DFT results

Pca2_1 Hf0.5Zr0.5O2:(La,Y) with 3.12% La and 3.12% Y on the cation sublattice and 1.56% charge-compensating V_O on the O sublattice, fully relaxed, single Hf15Zr15LaYO63 SQS by HSE06 (remark: not checked against measurements) → direction-averaged optical permittivity 4.51
amorphous hydrogenated silicon carbonitride (a-SiCN:H) containing 39 at.% hydrogen (Si36N22C28H54 model), reaction Si-H + HCl → Si-Cl + H2 of one molecule with one Si-H bond, minimum over the sampled bonds of this type by PBE0-D3(BJ) on r²SCAN+rVV10 geometries (remark: the same calculation in r2SCAN+rVV10 missed its lab check on reaction energies; the glass is a bond-switching model) → reaction energy (relative to the gas-phase molecule and pristine glass, by-product in the gas phase, negative if exothermic) -1.19 eV
ZrGeTe [P4/nmm] by r2SCAN → cell parameter a 3.763 angstrom, c-axis lattice parameter 10.120 angstrom; vs lab value: a = 3.83, c = 8.6 Å (diffraction)
HfZrO4 [Pc], Ti on Hf's site, polar orthorhombic phase, Hf and Zr in alternate (001) planes, charge -1, spin 1/2, about C1 symmetry, nucleus: O with 1 Ti at 2.06 Å, 1 Zr at 2.09 Å and 1 Hf at 2.11 Å, 2.06 Å from the atom with the most spin by PBEsol on HSE06 geometries → a_iso(¹⁷O) 4.86 MHz, anisotropic part b of the ¹⁷O hyperfine interaction (A∥ = a_iso + 2b) -1.79 MHz, oxygen-17 quadrupole coupling constant (QCC) 1.79 MHz, site spin magnetisation (Voronoi-cell integration) 0.017 electrons
clean Cu(111), band of the bend of CH bonded to two C (mixed with the C-C stretch of CH bonded to two C; the highest in wavenumber of 8 such; 2 modes per cell) at the reacting site after the step aniline → NHPh* + H* (aniline dissociates at a bond to H), lateral cell size 0.9 nm² by PBEsol (remark: not checked against measurements; the product may have lower forms) → IR intensity per cell with the field normal to the surface 3.6 km/mol
polar orthorhombic (Pca21) ZrO2 with Gd on 6.25% of the cation sites and F on 3.12% of the anion sites, stress-free, one quasi-random Zr30Gd2O62F2 cell, single domain, axis 1 the long one and 3 along the polarization as counted from fluorite by r²SCAN+rVV10 (remark: not checked against measurements) → d33 piezoelectric coefficient -2.6 pm/V, d31 piezoelectric coefficient -2.5 pm/V, d32 piezoelectric coefficient -2.8 pm/V, d15 piezoelectric coefficient -2.8 pm/V, d24 piezoelectric coefficient 9.2 pm/V, substrate-clamped piezoelectric response d33,f along c -4.34 pm/V
CuAu-I GaAlAs2, gadolinium incorporated on the aluminum sublattice, ordered compound, μi set to the pure elements by HSE06 (remark: the guest's 4f shell is frozen; not checked against measurements) → formation energy with the Fermi level at midgap 0.07 eV, lowest-formation-energy charge state at midgap 0.00 e, defect formation energy at the valence band maximum (q = 0) 0.07 eV
amorphous HfO2 with 6.7 OH per 100 Å² of surface, reaction O-H* + HfI4 → O-HfI3* + HI at a full inhibitor layer of butylphosphonic acid (bound by BuPO3H2 + OH* → PC4H10O3* + H2O; 3.3 per nm²), less one molecule per cell,, 1.19 nm² supercell, gas pressure 10 Pa by transition-state theory on HSE06-D3(BJ)//r²SCAN+rVV10 (remark: not checked against measurements; from a constrained structure, not a true saddle; one patch of a glass that a learned potential made; the products lie above the transition state; with estimated vibrations) → log10 of the surface reaction rate constant relative to the adsorbed state, k in s⁻¹, T = 250 °C 3.0
the aqueous equilibrium [Zn(C2H3N3)(H2O)5]²⁺ + C2H3N3 ⇌ [Zn(C2H3N3)2(H2O)4]²⁺ + H2O, ligand, in any protonation state: 1,2,4-triazole by r²SCAN-D4/SMD//B3LYP-D4 with no outer waters (remark: the same calculation in ωB97M-V/SMD missed its lab check; the method's mean absolute error on like measurements is 8.8 log units) → lg K for complex formation at 25 °C -1.1
amorphous In-Ga-Zn oxide (In:Ga:Zn = 1:2:1), O atom (bonded to 1 In, 2 Ga and 1 Zn; 3.02 Å from the defect) at interstitial H (charge +1; as a hydroxyl; nearest metals Zn at 2.4 Å, Zn at 2.5 Å, Zn at 2.7 Å, Ga at 3.1 Å and Ga at 3.1 Å) by HSE06 on r²SCAN geometries (remark: such values missed their lab check; a learned potential made the glass) → ¹⁷O C_Q -0.60 MHz
bare β-Si3N4(0001), Hf atom (bonded to 9 N of the surface) of the adsorbed product of the step HfCl3* → HfCl2* + Cl* (earlier: HfCl4 dissociates at its bond to Cl), coverage 0.67 per nm² by r²SCAN ΔSCF on r²SCAN+rVV10 geometries (remark: not checked against measurements; the surface is metastable, as it has a lower form; the product may have lower forms; less sure, as electrons probably drifted into a level that the hole pulls down; less sure for a transition metal in a compound) → XPS chemical shift of Hf 4f7/2 vs. Hf bonded to 4 Cl in HfCl4(g) -2.09 eV, Hf 4f7/2 final-state shift (screening part only) vs. Hf bonded to 4 Cl in HfCl4(g) -1.86 eV
copper dialuminide [I4/mcm], germanium diffusion by exchange with a vacancy, substituting for Al, as a complex with a vacant Al site by optB86b-vdW on r²SCAN geometries (remark: the same calculation in r2SCAN missed its lab check) → diffusion activation energy at constant vacancy concentration 0.50 eV